Simulation summary

1. monoclinic Ge3Si (P21/m), (100) surface, 13.7 Å thick hydrogen-passivated film: r2SCAN meta-GGA surface energy relative to the bulk and H2 molecules 0.299 J/m²
2. clinopyroxene magnesium metagermanate, Si_Ge, 1 out of 8: PBEsol+D3 (remark: doubtful: it includes the strain energy of another functional's geometry) substitution energy -3.43 eV
3. tetragonal Sr2Au4ZnAl3 (P-4m2): DFT (PBEsol) bulk modulus 79 GPa
4. FeSb2O6 (P42/mnm), (100) surface, 9.4 Å film: N12 work function 5.87 eV
5. cubic nickelous oxide: HSE06 hybrid DFT (remark: not the ground state) calculated widest gap near the Fermi level 3.074 eV, calculated gap between filled and empty levels 3.074 eV, largest spin moment on one atom 1.759 μB; vs observed: band gap = 4.0 eV (rocksalt (cubic)), ordered moment = 1.77 μB (rocksalt (cubic), antiferromagnetic, for Ni)
6. rhombohedral MnPtF6 (R-3), (10-10) surface, 6.0 Å thick: r2SCAN meta-GGA (remark: not the ground state) ionization energy 8.02 eV
7. La2CoRhO6 (R-3), (11-20) surface, 8.4 Å film: PET-OMat-S (machine-learned potential) surface energy 0.96 J/m2
8. Ga5AlAsSb5 (Pm), Ge substituting for Ga (site 5 of 5), 1 in 20: r2SCAN meta-GGA (remark: doubtful) substitution energy 1.10 eV